* Sn2La4O (space group I4/mmm, #139): r²SCAN, with independent particles k_film(365 nm) 2.06, film refractive index at 365 nm 2.14
* AgIn2SbTe2 (space group I-4m2): DFT-r2SCAN D_calc 5.73 g/cm^3, E_hull (compound itself excluded from the hull) 9 meV/atom, atomisation energy per atom 2.78 eV/atom
* orthorhombic VCrO4 (space group Cmcm, #63), temperature: 300: Boltzmann equation in r²SCAN mode-averaged phonon linewidth normalized by frequency at 300 K with the r2SCAN meta-GGA 0.6 %, relative coherence contribution to the lattice thermal conductivity at 300 K (BTE, r2SCAN) 0.76 %
* UScBa2O6 (space group Fm-3m, #225): DFT-r2SCAN bulk modulus B 141 GPa
* Pd7Fe5(001) surface (space group P4/mmm, #123): DFT-r2SCAN E_surf 1.72 J/m²
* SmCo3B2 (space group P6/mmm): DFT-PBEsol formation enthalpy -0.49 eV/atom
* tusionite (MnSnB2O6): r²SCAN+U calculated energy band gap 3.13 eV
* CoFe4SiB2 (space group I4/mcm, #140): DFT-r2SCAN net magnetic moment μ 1.27 μB/atom [lab value: CoFe4SiB2 (alloy, tetragonal Cr5B3 type, I4/mcm): saturation moment per atom = 0.905 μB (5 K, SQUID magnetometry)]
* La3Ga5ZrO14 (space group P321): DFT-r2SCAN net magnetic moment μ 0.00 μB/atom
* HgMg2S3 (space group Fdd2, #43): evGW0 calculated energy band gap 3.47 eV
* Al4RhNi3 (space group P4/mmm, #123): DFT-r2SCAN intrinsic resistivity at 300 K 7.5 μΩ-cm
* NbSr2O4 (space group I4/mmm, #139): DFT-r2SCAN current spin polarization P (majority minus minority) 0.00 %, minimum plasma energy ħω_p over all directions 0.30 eV, ħω_p (largest principal component) 3.60 eV, ρλ product 28.3 10⁻¹⁶ Ω m², product of bulk resistivity and mean free path along the most favourable axis 18.9 10⁻¹⁶ Ω m², √⟨v_F²⟩ 4.61 10⁵ m/s
* RbMg4As2P (space group P4/mmm): PBEsol, with the gap widened to HSE06's optical dielectric constant ε∞ with the gap opened to match HSE06 6.5, static dielectric constant ε0 with a scissor correction to the HSE06 gap 13.9
* Ta3LuO9 (space group P2_1/m, #11): DFT-HSE06 calculated energy band gap 4.98 eV
* cubic Laves phase LaAl2 (space group Fd-3m): r²SCAN+rVV10 formation enthalpy -0.55 eV/atom [lab value: formation enthalpy = -36.1 kcal/mol (298 K)]
* ZrTe4 (space group P4/mcc, #124): DFT-r2SCAN (remark: metallic, and in good metals electrons carry most of the heat) κe (Wiedemann–Franz, 300 K) 8.10 W m⁻¹ K⁻¹, mean sound velocity (Debye average) 2.11 km/s, max. P-wave velocity VP over all directions 3.51 km/s, slowest speed of sound in any crystal direction 1.58 km/s, polycrystalline acoustic impedance 19.2 MRayl, Cahill minimum thermal conductivity κ_min at 300 K 0.37 W m⁻¹ K⁻¹